According to PBE, a scandium-for-hafnium substitution in tetragonal HfGeO4 [#88] (1 in 4) has an a-axis lattice constant of 4.901 Å, a cell parameter along the c axis of 10.67 Å, a ⟨dNN⟩ (dopant site, 8-fold coordination) of 2.241 Å and a relative variation of the volume per atom of 0.337 %. At the PBEsol level, Al substituting for Ga (next to 2 P and 2 Sb) in Ga3PAsSb [Imm2] (1 in 15) shows an a-axis lattice constant of 4.055 Å, a cell parameter along the b axis of 4.057 Å, a cell parameter along the c axis of 17.24 Å, a ⟨dNN⟩ (dopant site, 4-fold coordination) of 2.510 Å and a relative variation of the volume per atom of 0.229 %. According to PBEsol, trigonal TiSiC2 [#156] has an a-axis lattice constant of 3.241 Å, a cell parameter along the c axis of 5.057 Å, a mass per unit volume of 3.609 g/cm^3, a mean NN distance of 1.913 Å and a shortest interatomic distance of 1.881 Å. At the PBEsol level, P substituting for Si (next to 4 Si) in SiSn [P3m1] (1 in 12) shows an a-axis lattice constant of 4.223 Å, a cell parameter along the c axis of 10.38 Å, a ⟨dNN⟩ (dopant site, 4-fold coordination) of 2.454 Å and a relative variation of the volume per atom of -0.125 %. At the PBE level, Sb substituting for Sn in α-PbO2-type SnO2 [Pbcn] (1 in 8) shows an a-axis lattice constant of 4.814 Å, a cell parameter along the b axis of 5.857 Å, a cell parameter along the c axis of 5.341 Å, a ⟨dNN⟩ (dopant site, 6-fold coordination) of 2.065 Å and a relative variation of the volume per atom of 1.741 %. According to PBEsol, tetragonal Zr4CN3 [#123] (under +2.4% of biaxial strain in the (001) plane) has an a-axis lattice constant of 4.691 Å and a cell parameter along the c axis of 4.546 Å. According to PBE+D3(BJ), WMo2S6 [Cm] has an a-axis lattice constant of 15.07 Å, a cell parameter along the b axis of 3.154 Å, a cell parameter along the c axis of 7.021 Å, a mass per unit volume of 6.080 g/cm^3, a mean NN distance of 2.400 Å and an angle β between the conventional lattice vectors a and c of 111.6 deg. At the PBEsol level, a selenium-for-sulfur substitution in rhombohedral PbSnS2 [#166] (1 in 14) shows an a-axis lattice constant of 4.114 Å, a ⟨dNN⟩ (dopant site, 6-fold coordination) of 2.973 Å and a relative variation of the volume per atom of 0.885 %. According to PBE, EuGe2-type CaSi2 has an a-axis lattice constant of 3.896 Å, a cell parameter along the c axis of 4.943 Å, a mass per unit volume of 2.460 g/cm^3, a mean NN distance of 2.618 Å and an average distance between Si and its 3 nearest neighbours of 2.407 Å. Measurements on it find a = 3.85, c = 5.2 Å (diffraction). Measurements on CaSi2 (R-3m) find a density of 2.5 g/cm³ (298 K). According to PBEsol, a thin (110)-oriented layer of MgO (about 10 Å thick) has an a-axis lattice constant of 2.980 Å, a cell parameter along the b axis of 4.214 Å, a mean NN distance of 2.051 Å and a thickness between the outermost atoms of 8.850 Å. According to PBEsol, B20 CrSi has an a-axis lattice constant of 4.556 Å, a mass per unit volume of 5.625 g/cm^3, a mean NN distance of 2.291 Å and a shortest interatomic distance of 2.291 Å. Measurements on it find a = 4.629 Å (B20 (FeSi type), X-ray diffraction) and a density of 5.43 g/cm³ (pycnometry). At the PBEsol level, rhombohedral LiNbN2 [#166] shows an a-axis lattice constant of 3.066 Å, a cell parameter along the c axis of 15.02 Å, a mass per unit volume of 5.209 g/cm^3, a mean NN distance of 2.129 Å and an average distance between Li and its 6 nearest neighbours of 2.255 Å. According to PBE, monoclinic Pb2HfTiO6 [#6] has an a-axis lattice constant of 4.054 Å, a cell parameter along the b axis of 8.012 Å and a cell parameter along the c axis of 4.287 Å. At the r2SCAN level, a phosphorus-for-tin substitution (next to 1 Ge and 3 Sn) in trigonal ordered Sn0.25Ge0.75 [#156] (16.7% P) shows an a-axis lattice constant of 4.158 Å, a cell parameter along the c axis of 20.29 Å, a ⟨dNN⟩ (dopant site, 4-fold coordination) of 2.521 Å and a relative variation of the volume per atom of -2.050 %. According to PBE, monoclinic ordered Ge0.5Si0.5O2 [#9] has an a-axis lattice constant of 5.125 Å, a cell parameter along the b axis of 8.868 Å, a cell parameter along the c axis of 8.514 Å, a mass per unit volume of 2.828 g/cm^3, a mean NN distance of 1.651 Å and an angle β between the conventional lattice vectors a and c of 91.50 deg. At the PBE level, an indium-for-zinc substitution in orthorhombic ordered Mg0.6Zn0.4O [#71] (1 in 10) shows an a-axis lattice constant of 3.061 Å, a cell parameter along the b axis of 4.306 Å, a cell parameter along the c axis of 15.31 Å, a ⟨dNN⟩ (dopant site, 6-fold coordination) of 2.215 Å and a relative variation of the volume per atom of 2.548 %. At the PBE level, a tungsten-for-molybdenum substitution in scheelite-type SrMoO4 (1 in 4) shows an a-axis lattice constant of 5.477 Å, a cell parameter along the c axis of 12.18 Å, a ⟨dNN⟩ (dopant site, 4-fold coordination) of 1.806 Å and a relative variation of the volume per atom of 0.162 %. At the PBEsol level, tetragonal GeSi2N4 [#122] shows an a-axis lattice constant of 6.544 Å and a cell parameter along the c axis of 6.634 Å. At the PBE+D3(BJ) level, a vanadium-for-tin substitution (site 1 of 2) in trigonal ordered Sn0.75Ge0.25Se2 [#164] (1 in 9) shows an a-axis lattice constant of 3.783 Å, a cell parameter along the c axis of 23.14 Å, a ⟨dNN⟩ (dopant site, 6-fold coordination) of 2.514 Å and a relative variation of the volume per atom of -2.636 %. According to PBEsol, a sulfur-for-phosphorus substitution (next to 6 Nb) in monoclinic TaNb3As2P2 [#8] (16.7% S) has an a-axis lattice constant of 11.95 Å, a cell parameter along the b axis of 3.348 Å, a cell parameter along the c axis of 6.791 Å, a ⟨dNN⟩ (dopant site, 6-fold coordination) of 2.525 Å and a relative variation of the volume per atom of -0.227 %. At the PBEsol level, Al substituting for Si in Pd6GeSi2 [P31m] (1 in 6) shows an a-axis lattice constant of 6.564 Å, a cell parameter along the c axis of 3.444 Å, a ⟨dNN⟩ (dopant site, 9-fold coordination) of 2.617 Å and a relative variation of the volume per atom of 0.433 %. According to LDA, a cadmium-for-gallium substitution (site 3 of 3) in orthorhombic Y2CoGa8 [#65] (1 in 24) has an a-axis lattice constant of 5.852 Å, a cell parameter along the b axis of 5.863 Å, a cell parameter along the c axis of 10.84 Å, a ⟨dNN⟩ (dopant site, 12-fold coordination) of 2.949 Å and a relative variation of the volume per atom of 0.758 %. At the r2SCAN+D3(BJ) level, monoclinic WMo3S5Se3 [#6] shows an a-axis lattice constant of 5.566 Å, a cell parameter along the b axis of 3.218 Å and a cell parameter along the c axis of 12.68 Å. At the PBEsol level, a sulfur-for-chlorine substitution in rhombohedral LiCl [#166] (under +1% of biaxial strain in the (111) plane, 6.25% S) shows an a-axis lattice constant of 3.614 Å, a cell parameter along the c axis of 8.647 Å, a ⟨dNN⟩ (dopant site, 6-fold coordination) of 2.550 Å and a relative variation of the volume per atom of -0.917 %.